Crystal  Symmetry  Theory  Remark  Result  experimental value
Ba3BeO3Te  P63/mmc  r²SCAN  -  calculated Kane energy at the minimum direct band gap 0.00 eV  -
berlinite (AlPO4)  P3121  r²SCAN  -  formation energy -2.87 eV atom⁻¹  formation enthalpy = -1734 kJ/mol (298.15 K, HF solution calorimetry of Juza et al.)
orthorhombic Rb2Se3  Cmc21  HSE  -  calculated bandgap energy 1.59 eV  -
rhombohedral ordered LaIn0.5Al0.5H6  R-3  r²SCAN  -  calculated bandgap energy 2.31 eV  -
cubic La4Pt3  I-43d  r2SCAN, from the Fermi surface  -  ⟨ħω_p⟩ 1.99 eV  -
monoclinic Si2PS3  P2/m  HSE06+D3  -  calculated lowest direct bandgap 2.37 eV; density ρ 2.39 g/cm^3; E_compound − E_competing phases 87 meV per atom  -
monoclinic SnO(SO4)  C2/c  r2SCAN+rVV10  -  cell volume per atom 12.9 Å³/atom  -
antifluorite Ir2P  -  phonons alone in PBEsol, at 300 K, with spin-orbit coupling  -  electron-phonon resistivity at 300 K (SOC included) 6.01 μΩ-cm; electron mean free path at 300 K including spin-orbit coupling 16.0 nm  -
tetragonal Ba2S3  I41md  r2SCAN+rVV10  -  calculated lowest direct bandgap 1.80 eV  -
rhombohedral Li2YBiS4  R-3m  GGA-PBE  -  cell volume per atom 21.1 Å³/atom  -
orthorhombic Ra2MoO5  Pna21  r²SCAN  -  net magnetic moment μ 0.00 μ_B/atom  -
tetragonal ZnNi(CN)4  P42/mcm  r²SCAN  -  optical permittivity ε_opt 2.68; minimum optical phonon frequency at q = 0 53 cm-1; top of the phonon spectrum at Γ with the LO–TO correction applied 2273 cm-1  -
monoclinic LiHgB3O6  C2/m  HSE06, of the electrons alone, at long wavelengths  -  birefringence 0.245; refr. index 1.523  -
tetragonal PbI2  I41/amd  r2SCAN+rVV10  -  density ρ 5.88 g/cm^3; E_compound − E_competing phases 57 meV per atom; energy of cohesion 2.68 eV atom⁻¹  PbI2 (P-3m1): density = 6.16 g/cm³ (specific gravity), cohesive energy = 2.019 eV per atom
orthorhombic CsMoO3(IO3)  Pna21  an optimally tuned hybrid (PBE-based)  -  tuned short-range exact-exchange mixing parameter 26.2 %; Wannier function spread (tuning orbital) 0.92 Å²  -
triclinic CaGa2SiO6  P-1  r²SCAN  -  m*_DOS,e 0.40 mₑ; minimum directional electron effective mass 0.36 mₑ; electron effective mass in the heaviest direction 0.43 mₑ; energy separation to the next conduction band at the CBM 3.06 eV; density of states effective mass of holes m_dh 5.62 mₑ; m_h* along the lightest direction 2.64 mₑ  -
cubic Y2PdIn  Fm-3m  r²SCAN  -  width of the hyperbolic energy window 0.00 eV; metric chroma (C*) 7; CIELAB lightness 68; CIE a* 2; CIELAB b* 7; smallest principal plasma frequency ħω_p 4.65 eV  -
trigonal SnSeS  P-3m1  r2SCAN+rVV10  -  density ρ 5.15 g/cm^3; E_compound − E_competing phases 11 meV per atom; energy of cohesion 3.55 eV atom⁻¹  -
monoclinic KAuMoO4  C2/c  r2SCAN+rVV10  -  minimum optical phonon frequency at q = 0 25 cm-1; top of the phonon spectrum at Γ with the LO–TO correction applied 966 cm-1  -
rhombohedral CaUO4  R-3m  r2SCAN+rVV10  without LO-TO splitting  highest optical phonon frequency at Γ 694 cm-1  highest zone-centre phonon = 695 cm⁻¹ (powder, micro-Raman spectroscopy)
tetragonal ThSbTe  P4/nmm  r2SCAN+rVV10  -  cell volume per atom 29.8 Å³/atom  -
orthorhombic NaScF3  Cmcm  r2SCAN+rVV10  -  largest local moment 0.35 Bohr magnetons; spontaneous magnetization 0.00 T; magnetic energy difference ΔE = E_other − E_FM (lowest-energy other order) -125 meV per magnetic atom  -
trigonal Zr(SO4)2  P-3m1  GGA-PBEsol  -  cell volume per atom 13.8 Å³/atom  Zr(SO4)2 (Pnma): volume = 11.60 Å³/atom (diffraction)
rhombohedral TlIrO3  R-3  r²SCAN  -  width of the hyperbolic energy window 0.00 eV; metric chroma (C*) 11; CIELAB lightness 50; CIE a* 11; CIELAB b* -2; smallest principal plasma frequency ħω_p 0.41 eV  -